Simulation summary

## hexagonal Cu₂AsTe (P-6m2, #187)
MACE-MPA-0 (machine-learned potential) results
remark: without LO-TO splitting
highest phonon wavenumber at q = 0 (without LO–TO splitting): 186 1/cm

## anti-ThCr2Si2-type Er₂BiO₂
r2SCAN results
volume per atom: 20 A^3/atom

## HfTiNi2W2 (Imm2)
PET-OMat-S (machine-learned potential) results
bulk modulus K: 184 GPa

## BaCu2TiS3Se (P1)
r2SCAN results
formation energy from the elements: -1.3 eV/atom

## tetragonal indium monoarsenide (InAs) (P4/nmm, #129)
vdW-DF-cx results
volume per atom: 23 A^3/atom
measured: InAs (F-43m): volume = 27.79 Å³/atom (diffraction)

## tetragonal Ga₅N₄Sb (I-4m2, #119)
MACE-MPA-0 (machine-learned potential) results
remark: doubtful: it relaxed to a cell whose proportions differ from the given one's by over 8%; without LO-TO splitting
highest phonon wavenumber at q = 0 (without LO–TO splitting): 589 1/cm

## RbNa2CuSe2 (I4mm)
r2SCAN results
median of the energy distribution of optical transitions: 5.697 eV

## monoclinic K₂RbSc₃Te₆ (Cm, #8)
r2SCAN results
crystallographic density D_x: 4.413 g/cm^3
mean nearest-neighbour distance: 3.098 Å
a-axis lattice constant: 7.447 Å
unit-cell parameter b: 12.90 Å
lattice constant c: 8.701 Å
angle β between the conventional lattice vectors a and c: 106.6 deg

## rhombohedral Pb₃Cd₂S₅ (R-3m, #166)
rMS-RPBEl results
remark: doubtful
CBM effective mass: 0.23 mₑ

## triclinic SrAuF₅ (P-1, #2)
HLE17 results
theoretical band-gap energy: 1.8 eV

## rhombohedral ordered Si₀.₃Ge₀.₇ (R3m, #160), biaxially strained by +2% in the (0001) plane
r2SCAN results
minimum optical phonon frequency ω_min at the Γ point (imaginary modes negative): 52.12 1/cm

## triclinic ordered BeAs₀.₅P₃.₅ (P1, #1)
PET-OMAD-S (machine-learned potential) results
minimum optical phonon frequency ω_min at the Γ point (imaginary modes negative): 127.2 1/cm

## triclinic Sr₄Zr₃PbO₁₂ (P-1, #2)
r2SCAN results
CBM effective mass: 0.48 mₑ

## tetragonal MgGa₂GeN₄ (I-42m, #121)
BEEF-vdW results
Debye characteristic temperature from elastic data: 619.0 K

## TiRu2NiAl2 (Cmmm)
optB86b-vdW results
remark: doubtful: it includes the strain energy of another functional's geometry
formation energy from the elements: -0.7 eV/atom

## triclinic CsGeTeS₂ (P1, #1)
LDA results
remark: doubtful
m_h* (harmonic average over directions): 0.665 mₑ

## Rb2SrOsO6 (Fm-3m)
LDA results
CBM effective mass: 0.75 mₑ

## monoclinic Cd₂Sn₂P₃Sb (C2, #5)
PBEsol results
formation energy from the elements: 0.0 eV/atom

## triclinic Zr₂TaNb₅O₁₂ (P1, #1)
PBEsol results
minimum optical phonon frequency ω_min at the Γ point (imaginary modes negative): 116.0 1/cm

## Y3GeTe2 (P-3m1)
r2SCAN results
basal-plane ρ_e-ph at room temperature: 31.24 μΩ·cm
phonon-limited resistivity along the c axis at room temperature: 29.01 μΩ·cm
electron-phonon coupling constant λ: 0.296
mean free path l_e of conduction electrons at room temperature: 8.166 nm

## monoclinic Li₂YScSe₃S (Pm, #6)
PBEsol results
bulk modulus K: 49 GPa

## monoclinic Sr₄HfPbO₈ (P2/m, #10)
MGGAC results
m_h* (harmonic average over directions): 2.638 mₑ

## hexagonal HfNbC₂ (P-6m2, #187)
rMS-RPBEl results
volume per atom: 14 A^3/atom

## AlB4N5 (Imm2), at 12 GPa
PBEsol results
remark: without LO-TO splitting
highest phonon wavenumber at q = 0 (without LO–TO splitting): 1176 1/cm